crystal	space group	case	theory	remark	result	experiment
MoW₂NbS₈	Pmm2, orthorhombic	(010) in-plane biaxial strain of +3%	GFN1-xTB (tight binding)	-	electronic density of states near the Fermi level (within about 0.4 eV) 0.345 states/eV per atom; strain energy 18.43 meV atom⁻¹; mean in-plane stress σ∥ (positive = tensile) 5.334 GPa	-
SnIn₆	C2/m, monoclinic	-	MACE-MPA-0 (machine-learned potential)	doubtful: it relaxed to a cell whose proportions differ from the given one's by over 8%	bulk modulus B0 31 GPa	-
Mn₂PCl	P4mm, tetragonal	-	rev-vdW-DF2	-	enthalpy of formation -0.2 eV/atom	-
PbSnO3	Amm2	+2.25% biaxial strain in the (010) plane	LDA	-	cell volume per atom 14 Å^3/atom	unstrained PbSnO3 (Fd-3m): volume = 15.39 Å³/atom (diffraction)
Al₈Cu₃Rh	C2, monoclinic	(001) in-plane biaxial strain of +2.4%	LDA	-	cell volume per atom 15 Å^3/atom	-
As	-	isolated sheet	revTPSS	-	CBM depth below vacuum 3.8 eV	-
tetragonal TiCaO₃	-	(001) in-plane biaxial strain of +1.2%	SevenNet-l3i5 (machine-learned potential)	-	cell volume per atom 12 Å^3/atom	unstrained TiCaO3 (I4/mcm): volume = 11.76 Å³/atom (298 K, diffraction)
Zn2SnGeO6	R3	-1.2% biaxial strain in the (0001) plane	optB88-vdW	-	strain energy 3.629 meV atom⁻¹; mean in-plane stress σ∥ (positive = tensile) -4.328 GPa	-
Bi₄Mn₂CaBa	P4mm, tetragonal	-	r²SCAN	not the ground state; doubtful	electronic density of states near the Fermi level (within about 0.2 eV) 0.492 states/eV per atom	-
GaInAl₂O₆	R3, rhombohedral	under an applied pressure of 6 GPa	PBEsol	-	calculated band gap Eg 3.4 eV	-
Fe₂Pd	C2/c, monoclinic	-	PBEsol	-	calculated band gap Eg 0.0 eV	-
In3Ga3Al2N8	Cm	-3% biaxial strain in the (100) plane	PBE	-	maximum distance from N to its first-shell neighbors 2.183 angstrom; out-of-plane strain ε⊥ for the (100) orientation 1.628 %	-